Simulation summary

According to r2SCAN+rVV10, LaCuGeTe2Se (Cmcm) has a ΔH_f of -0.87 eV atom⁻¹.

According to DFT (r2SCAN), WReAl (P4/nmm) has a ΔH_f of -0.26 eV atom⁻¹.

According to r2SCAN+rVV10, BeICl (Ima2) has a calculated band gap E_g of 4.98 eV.

According to DD-r2SCANH with spin-orbit coupling, MgGa2I4 (C2/m) has an offset of the lowest direct gap above the band gap computed with DD-r²SCANH of 0.17 eV.

According to DFT (r2SCAN), Mg2CdAsN (P4/mmm) has a ΔH_f of -0.48 eV atom⁻¹.

According to r2SCAN+rVV10, Cs2Te (Fm-3m) has a cell volume per atom of 58.0 Å3/atom.

At the DFT (r2SCAN) level, Li3VO4 (P63mc) shows a high-frequency relative permittivity of 3.02, a lowest zone-center optical phonon frequency of 146 cm⁻¹ and a wavenumber of the highest vibrational mode at the Brillouin zone center with TO–LO splitting of 931 cm⁻¹.

According to DFT (r2SCAN), FeCuAl3 (P3m1) has a magnetization M of 0.29 μ_B/atom.

According to r2SCAN+rVV10, Ge3Se2Br2 (C2/c) has a ΔH_f of -0.33 eV atom⁻¹.

At the DFT (r2SCAN) level, tetragonal LaVO4 (I4_1/amd) (temperature: 300) shows a largest eigenvalue of κ_lat (r2SCAN, phonon BTE, T = 300 K) of 10.05 W m⁻¹ K⁻¹, an average lattice thermal conductivity κ_L at 300 K without isotope scattering (Boltzmann transport equation, r2SCAN) of 8.10 W m⁻¹ K⁻¹, a proportion of heat-carrying phonon scattering due to four-phonon interactions in an r2SCAN BTE calculation at 300 K of 7 %, a phonon MFP at 50% of cumulative κ_L at 300 K from the Boltzmann transport equation with r2SCAN of 37.3 nm, a κ_lat along the a axis at 300 K from the phonon Boltzmann equation in r2SCAN of 7.12 W m⁻¹ K⁻¹ and a κ_ph(300 K) parallel to b from the Peierls–Boltzmann equation at the r²SCAN level of 7.12 W m⁻¹ K⁻¹.

According to DFT (r2SCAN), Tl2Sr2CuO6 (I4/mmm) has a maximum on-site magnetic moment of 0.35 Bohr magnetons, a saturation magnetic polarisation J_s of 0.00 T, an unsigned degree of spin polarisation at E_F of 0.0 % and a magnetic energy difference ΔE = E_other − E_FM (lowest-energy other order) of -18 meV per magnetic atom.

According to isotropic Eliashberg theory in PBEsol, Pt5CdSb (P4/mmm) has a T_c (isotropic Migdal–Eliashberg) of 0.0 K.

At the DFT (r2SCAN) level, TiSe (P-6m2) shows a magnetization M of 0.00 μ_B/atom.

At the Boltzmann equation in PET-MAD, on a structure that the potential relaxed and DFT didn't level, Na3TlGeO4 (P6_3) (temperature: 300) shows a mean lattice thermal conductivity κ_L at 300 K (BTE, machine learning potential) of 1.85 W m⁻¹ K⁻¹, a largest principal value of the lattice thermal conductivity tensor at 300 K (machine learning interatomic potential, phonon BTE) of 2.27 W m⁻¹ K⁻¹, a LTC in the most thermally resistive direction at 300 K from the phonon Boltzmann equation with MLIP force constants of 1.64 W m⁻¹ K⁻¹, a κ_L anisotropy (max/min) at 300 K from the phonon BTE with an ML potential of 1.38, a mean phonon thermal conductivity κ_ph at 300 K for isotopically pure material (Boltzmann transport, machine-learned force field) of 1.87 W m⁻¹ K⁻¹ and a mean ratio of phonon linewidth to phonon frequency at 300 K from the Boltzmann equation with MLIP force constants of 3.8 %.

At the DFT (r2SCAN) level, BiPaO4 (P4/mmm) shows a magnetization M of 0.00 μ_B/atom.

Measurements on MnCoRhGe (F-43m) find a saturation moment per atom of 1.225 μB (LiMgPdSn-type (Y-type) cubic Heusler, 5 K, vibrating sample magnetometry up to 50 kOe). At the DFT (r2SCAN) level, MnCoRhGe (F-43m) shows a maximum on-site magnetic moment of 3.53 Bohr magnetons, a saturation magnetic polarisation J_s of 1.15 T and an unsigned degree of spin polarisation at E_F of 73 %.

At the DFT (r2SCAN) level, Cs2KHgH4F (I4/mcm) shows a cell volume per atom of 22.3 Å3/atom.

According to an optimally tuned hybrid (PBE-based), Cs4SnSiP4 (C2) has a tuned fraction of short-range exact exchange of 22.1 % and a spread of the WF selected for tuning of 3.51 Å².

According to DFT (r2SCAN), NaH3F4 (R32) has a ΔH_f of -2.01 eV atom⁻¹.

When TlCl (Pm-3m) is measured, the static permittivity is 32 (CsCl type (B2), at 0.5 to 1 MHz). According to r2SCAN+rVV10, CsCl-type TlCl has a total (electronic + ionic) dielectric constant of 39.2.

At the r2SCAN+rVV10 level, LiCdPS4 (I-4) shows a magnetization M of 0.00 μ_B/atom.

According to r2SCAN+rVV10, MgZnTe2 (I-42d) has a conduction-band effective mass of 0.17 m_0.

At the r2SCAN+rVV10 level, SrIn2Se2 (R-3m) shows a conduction-band effective mass of 0.51 m_0.

At the an optimally tuned hybrid (PBE-based, with a spin-orbit correction) level, Na2TeO3 (P2_1/c) shows a calculated direct–fundamental bandgap difference (optimally tuned hybrid functional) of 0.05 eV.